{"compound": "NbLaP₂", "space_group": "R3̄m", "method": "RPA@r2SCAN", "remark": "doubtful: it includes the strain energy of another functional's geometry", "energy of formation [eV/atom]": -1.1}
{"compound": "ordered Ir₂Si₀.₅Ge₀.₅", "space_group": "Pmn2₁", "method": "r2SCAN meta-GGA", "energy of formation [eV/atom]": -0.3}
{"compound": "Al₃Ga₄NP₆", "space_group": "R3m", "method": "DFT (PBEsol)", "energy of formation [eV/atom]": -0.4}
{"compound": "Zr₂Mn₂CGe₂", "space_group": "I4/mmm", "method": "DFT (PBEsol)", "bulk modulus [GPa]": 178}
{"compound": "AgAuBr₅", "space_group": "C2/m", "system": "-0.8% biaxial strain parallel to (100)", "method": "vdW-DF-cx", "theoretical band gap [eV]": 0.0}
{"compound": "BiGaPt₂Hf₂", "space_group": "Pmm2", "method": "PET-OMat-S (machine-learned potential)", "volume [Å³/atom]": 21}
{"compound": "ordered PbCdS₁.₅Se₀.₅", "space_group": "Pmm2", "method": "DFT (PBEsol)", "extinction coefficient at 193 nm": 1.853}
{"compound": "MoV₂O₈", "space_group": "Cmm2", "system": "uniaxial strain ∥ [100]: -0.75%", "method": "TASK", "mean electron mass [m_e]": 1.08}
{"compound": "CdB₂O₄", "space_group": "I4/m", "method": "G0W0+BSE", "binding energy of the lowest direct exciton [eV]": 0.730, "energy of the lowest bright exciton [eV]": 5.373, "refractive index at 589 nm with excitons": 1.787}
{"compound": "Si₂CAs₄", "space_group": "Aea2", "method": "DFT-LDA", "remark": "doubtful: it includes the strain energy of another functional's geometry", "energy of formation [eV/atom]": 0.6}
{"compound": "SnZrS₄", "space_group": "C2/m", "method": "MS-PBEl", "remark": "doubtful: it includes the strain energy of another functional's geometry", "energy of formation [eV/atom]": -0.9}
{"compound": "Zn₃BeS₃Se", "space_group": "P3m1", "method": "DFT-LDA", "mean electron mass [m_e]": 0.19}
{"compound": "NiCoFe₅Mn", "space_group": "Immm", "method": "DFT (PBEsol)", "longest distance from Fe to its first shell of neighbours [Å]": 2.424}
{"compound": "ordered CaMgSi₀.₇₅Ge₀.₂₅", "space_group": "I4mm", "system": "+1% biaxial strain parallel to (001)", "method": "DFT (PBEsol)", "volume [Å³/atom]": 23}
{"compound": "W4GeC", "space_group": "P2/c", "method": "r2SCAN meta-GGA", "mean distance from the Ge site to its 6 nearest neighbours [Å]": 2.680}
{"compound": "Al₂V₃C₂N₃", "space_group": "R3m", "system": "-3% biaxial strain parallel to (101̄0)", "method": "r2SCAN meta-GGA", "density of states within about 0.2 eV of the Fermi level [states/eV per atom]": 0.359, "energy relative to the unstrained cell [meV/atom]": 34.44, "mean in-plane stress, positive in tension [GPa]": -22.02}
{"compound": "ordered GaSb₀.₅As₀.₅", "space_group": "P6̄m2", "system": "same cell size and shape as Al₂SbAs", "method": "HSE06 hybrid DFT", "density of states within about 0.4 eV of the Fermi level [states/eV per atom]": 0.324}
{"compound": "RhSrNaF₆", "space_group": "P312", "system": "+2.4% biaxial strain parallel to (0001)", "method": "HSE06 hybrid DFT", "strain normal to the (0001) plane [%]": -3.254}
{"compound": "Zn₂WHf₅", "space_group": "I4/mmm", "method": "r2SCAN meta-GGA", "density [g/cm³]": 13.09, "mean distance to the nearest neighbour [Å]": 2.894, "lattice constant a [Å]": 4.670, "lattice constant c [Å]": 14.04, "mean distance from the Hf site to its 14 nearest neighbours [Å]": 3.118}
{"compound": "Ti2Co4ZnAl", "space_group": "P4/mmm", "method": "DFT (PBEsol)", "density of states within about 0.2 eV of the Fermi level [states/eV per atom]": 0.595}
{"compound": "BaCdSn2O6", "space_group": "R32", "method": "r2SCAN meta-GGA", "mean electron mass [m_e]": 0.21}
{"compound": "In₂PdNi", "space_group": "Pmm2", "method": "optB86b-vdW", "density of states within about 0.4 eV of the Fermi level [states/eV per atom]": 0.419}
{"compound": "D024 TiPt3", "space_group": "P63/mmc", "system": "+1% biaxial strain in the (10-10) plane", "method": "DFT (PBEsol)", "volume [Å³/atom]": 15, "measured": "unstrained TiPt3 (P-3m1): volume = 14.61 Å³/atom (diffraction)"}
{"compound": "ordered K₂CuP₀.₅Sb₀.₅", "space_group": "Amm2", "method": "r2SCAN meta-GGA", "elastic Debye temperature [K]": 196.4}